DFT results

We ran DFT (PBEsol) on BeHg3S4 (No. 215) and found that its reciprocal of the direction-averaged inverse hole effective mass is 0.877 m_e. Measurements on C28H16S2 (P21/c) at ambient pressure find a volume of 10.14 Å³/atom (113 K, diffraction). We ran PET-OMAD-S+D3(BJ) (machine-learned potential) on C28H16S2 (No. 14) (under 4.5 GPa pressure) and found that its V/N is 8.0 A^3/atom. We ran rev-vdW-DF2 on ZnBi2Te (No. 160) and found that its mass density is 7.443 g/cm³, its average nearest-neighbour interatomic distance is 2.797 angstrom, its lattice constant a is 4.390 angstrom, its c-axis length is 24.50 angstrom and its d_avg (Bi site to first-shell neighbours) is 3.005 angstrom. We ran MACE-MPA-0 (machine-learned potential) on InAl2B2BiSb4 (No. 44) and found that its formation energy is 0.23 eV atom⁻¹. We ran DFT (PBEsol) on Ru2NiCu5 (No. 12) (under 5 GPa pressure) and found that its V/N is 11.7 A^3/atom. We ran DFT (r2SCAN) on CuTaF6 (P42/mcm) and found that its isotropic shear modulus μ (Hill approximation) is 10.73 GPa, its VRH Young's modulus is 30.18 GPa, its elastic tensor component C11 is 85.53 GPa, its elastic tensor component C12 is 43.59 GPa and its elastic tensor component C13 is 39.60 GPa. When Ba3Ga2Ge2 (Immm) is calculated with DFT (r2SCAN), the V/N is 31.2 A^3/atom. We ran DFT (PBEsol) on Sc2AuAl (P4/mmm) and found that its formation energy is -0.63 eV atom⁻¹. We ran DFT (PBEsol) on Co8Fe4AlSi3 (No. 221) and found that its lattice constant a is 5.566 angstrom, its mass density is 7.763 g/cm³, its average nearest-neighbour interatomic distance is 2.394 angstrom, its distance from iron to the closest atom in its first coordination shell is 2.379 angstrom and its d_max from Fe to its first coordination shell is 2.421 angstrom. When iron(III) selenide (No. 148) is calculated with PBEsol+SOC, the total magnetic moment per atom is 0.37 μ_B/atom. We ran HSE06+D3(BJ) on C32H22CuN8O4S4 (P1) (at 2 GPa) (remark: doubtful: the cell isn't fully relaxed) and found that its conduction-band effective mass is 2.78 m_e. We ran MVS on C14H16N2S6 (No. 2) (under 4 GPa pressure) and found that its conduction-band effective mass is 1.34 m_e. We ran HSE06+D3(BJ) on C17H22B10 (No. 2) (under 2 GPa pressure) and found that its calculated band gap is 2.47 eV. We ran DFT (LDA) on RhCu7 (No. 225) (under biaxial strain of +1% in the (001) plane) and found that its V/N is 11.3 A^3/atom. When Sc4Pd2AgIn (No. 166) (under biaxial strain of -1% in the (11-20) plane) is calculated with PBEsol+DMFT, the calculated band gap is 0.00 eV. We ran hybrid DFT (HSE06) on Ca7Bi3O2 (No. 139) and found that its V/N is 25.5 A^3/atom.